Simulation summary

NbFeCaSrO₆ in F4̄3m
functional: GGA-PBE
remark: doubtful: the run may have ended in a false, metastable or unconverged electronic or spin state
net magnetization: 0.27 Bohr magnetons per atom

Na₆Cr₆NiO₁₄ (sodium chromium nickel oxide) in R3̄
functional: r²SCAN
net magnetization: 0.67 Bohr magnetons per atom

MnSe₂ (manganese diselenide) in Pa3̄, FM spin arrangement
functional: HSE
net magnetization: 0.33 Bohr magnetons per atom
experimental value: MnSe2 (P-3m1): saturation moment per atom 1.3 μB (monolayer, film, approximate, MBE-grown on GaSe-seeded GaAs)

ZnFeO₂ (zinc iron oxide) in P4/mmm
functional: GGA-PBE
net magnetization: 1.01 Bohr magnetons per atom

Zn3CoBr8, sheet
functional: r²SCAN
net magnetization: 0.25 Bohr magnetons per atom

Co2CrFe3O8 in R-3m, +1.5% biaxial strain in the (0001) plane
functional: GGA-PBE
net magnetization: 0.66 Bohr magnetons per atom
experimental value: unstrained CoFe1.5Cr0.5O4 (alloy, Fd-3m): saturation moment per atom 0.416 μB (5 K, SQUID hysteresis loop to 5 T)

VPtIn intermetallic in Amm2
functional: GGA-PBE
net magnetization: 0.00 Bohr magnetons per atom

Na₃Mn₂Ag₂O₆ (sodium manganese silver oxide) in P3̄1m
functional: PBE+U
net magnetization: 0.00 Bohr magnetons per atom

Co21Cd2B6 in Fm-3m
functional: GGA-PBE
net magnetization: 0.82 Bohr magnetons per atom

Fe₂IrPtNi₄ intermetallic in Pmm2
functional: GGA-PBEsol
net magnetization: 1.14 Bohr magnetons per atom

Ba₂TiRuO₆ (barium titanium ruthenium oxide) in P4/mmm, -3% biaxial strain parallel to (001), zero out-of-plane strain
functional: GGA-PBEsol
net magnetization: 0.00 Bohr magnetons per atom

Ba₂RuNbO₆ (barium ruthenium niobium oxide) in P4/mmm, +3% strain applied along the [110] axis
functional: GGA-PBEsol
net magnetization: 0.10 Bohr magnetons per atom